MACE-MPA-0 (machine-learned potential) gives In₃Sn (Cm) (remark: doubtful: it relaxed to a cell whose proportions differ from the given one's by over 8%) a formation enthalpy of 0.07 eV/atom.
DFT (PBEsol) gives InGaZnO4 (R3m) (+2.25% shear strain between [0001] and [1-100]) a theoretical direct band gap of 1.139 eV. In the lab, unstrained InGaZnO4 (R-3m) shows a band gap of 3.27 eV (powder, optical gap).